Computed values

NaGdGa6 [P4/mmm] was studied in MACE-MPA-0 (machine-learned potential), where its Hill shear modulus equals 25.22 GPa, its Hill-averaged Young's modulus equals 63.88 GPa, its elastic modulus C11 equals 76.82 GPa, its elastic modulus C12 equals 31.75 GPa, its elastic modulus C13 equals 31.17 GPa and its elastic modulus C33 equals 68.97 GPa.

PbSbAsO6 [P312] (+2.4% (0001) biaxial strain, out-of-plane dimension fixed) was studied in PET-OMAD-S (machine-learned potential), where its energy relative to the unstrained structure equals 16.27 meV/atom and its ⟨σ∥⟩ (tension positive) equals 7.456 GPa.

SnSi3O8 [C2/m] (uniaxially strained by +1% along [010]) was studied in PBE, where its lattice parameter along the a axis equals 8.641 Å, its lattice constant b equals 5.763 Å, its cell parameter along the c axis equals 4.386 Å, its crystallographic density Dx equals 5.034 g/cm^3, its mean distance to the closest neighbouring atom equals 1.826 Å and its minimum distance from Sn to its nearest neighbors equals 2.026 Å.

InBSb2 [P3m1] ((11-20) in-plane biaxial strain of -0.8%) was studied in PBEsol, where its Fermi-surface average of vF equals 4.670 10⁵ m/s, its energy relative to the unstrained structure equals 0.923 meV/atom and its ⟨σ∥⟩ (tension positive) equals -0.716 GPa.

ZrP2 [Pnma] was studied in r2SCAN (remark: doubtful: it includes the strain energy of another functional's geometry), where its enthalpy of formation equals -1.07 eV/atom.

WMoGeSi3 [Cm] (uniaxially strained by +4.5% along [100]) was studied in PW91, where its theoretical band gap equals 0.00 eV.

Within PBE, M'-YTaO4 (uniaxially strained by +0.8% along [100]) is found to have a theoretical band gap of 4.03 eV. When YTaO4 (P2/c) is measured, the optical gap is 5.1 eV (at an unstated temperature, from absorption and luminescence, on a powder).

Within PBE, Pb2Si3C5 [Cm] is found to have an average nearest-neighbor distance at the 4-coordinate Pb site of 2.257 Å.

Within PET-OMat-S+D3(BJ) (machine-learned potential), LiLaSb2O7 [I-4m2] ((001) in-plane biaxial strain of -3%) is found to have a cell volume per atom of 13.5 Å³/atom.

Within PBE, BaPbZr2O6 [Pmm2] ((010) in-plane biaxial strain of +3%) is found to have a lattice parameter along the a axis of 4.331 Å, a lattice constant b of 8.249 Å, a cell parameter along the c axis of 4.375 Å, a crystallographic density Dx of 6.617 g/cm^3, a mean distance to the closest neighbouring atom of 2.183 Å and a minimum distance from Ba to its nearest neighbors of 2.869 Å.

Within LDA, pyrite-type HInO2 (P213 starting geometry) is found to have an enthalpy of formation of -1.73 eV/atom.

GaP [P63/mmc] was studied in PET-OMAD-S (machine-learned potential), where its energy difference ΔE with respect to the zincblende phase equals 377.6 meV/atom.